Calculated properties

Compound	Symmetry	Case	Theory	Volume [Å³/atom]	lab value
AuBiAs	P2₁3, cubic	-	PET-OMAD-S (machine-learned potential)	23.5	-
Ta₂MoWSi₂C₆	Cm, monoclinic	-	r²SCAN	12.4	-
C₃H₄I₂O₂	P2₁/c, monoclinic	at 1.5 GPa	r2SCAN+D3(BJ)-ATM	14.7	C3H4I2O2 (P21/c) at ambient pressure: volume = 16.35 Å³/atom (130 K, diffraction)
L10 NiPt	-	+1.2% biaxial strain in the (100) plane	r2SCAN-L	13.5	-
Mg2C	Fm-3m	+2% uniaxial strain along [111]	HSE	13.3	-
TlSnSbBr6	P312	-	HSE	39.3	-
HfTa2VO8	C222	at 9 GPa	MACE-MPA-0 (machine-learned potential)	12.7	-
GaB₅P₆	P3m1, trigonal	-	GGA-PBEsol	12.7	-
Mn₂InGe	P4/mmm, tetragonal	-	GGA-PBEsol	14.2	-
VWZn	P3m1, trigonal	+1% biaxial strain in the (11-20) plane	GGA-PBEsol	14.3	-
Cu₅Hg	Cmmm, orthorhombic	-	MACE-MPA-0 (machine-learned potential)	13.6	-
K2Sc2Bi2S	I4/mmm	-	r2SCAN+rVV10	30.9	-
Na₅FCl₄	I4/mmm, tetragonal	-	GGA-PBEsol	22.2	-
YMn₂Ni₃	P6/mmm, hexagonal	-	GGA-PBE	14.9	-
CaCu5AlGa	Cmcm	-	r²SCAN	14.6	-
BaGd₂Se₃	C2/m, monoclinic	-	GGA-PBEsol	26.9	-